Formula, Symmetry, System, Functional, Atomic volume [Å3/atom], experimental value
InAl2BN4, P-42m, +2% biaxial strain in the (001) plane, MS2, 10.4, -
CaAu4Sb, "F-43m, No. 216", -, PET-OMat-S (machine-learned potential), 21.4, -
Cu3AlGa2S6, "C2/m, No. 12", -, LDA, 18.3, -
ScInGa2N4, "C2/m, No. 12", -, HSE06, 10.6, -
ReAlSi, "I4mm, No. 107", -, r2SCAN, 13.5, -
CaInO2Br, "C2/m, No. 12", -, HSE06, 19.1, -
ScAuSe2, "P-3m1, No. 164", -, MACE-MPA-0+D3(BJ) (machine-learned potential), 21.2, -
Hf4AuC2P, "P-6m2, No. 187", -, PBEsol, 15.4, -
B4As3P, "P-43m, No. 215", -, AM05, 13.1, -
AlN, "R3m, No. 160", -, MEAM (force field), 10.4, AlN (P63mc): volume 10.43 Å³/atom (diffraction)
NiCu3, Cmmm, -, PBEsol, 11.0, -
LaCo2Ge2, "I4/mmm, No. 139", -, HSE12s+SOC, 16.9, -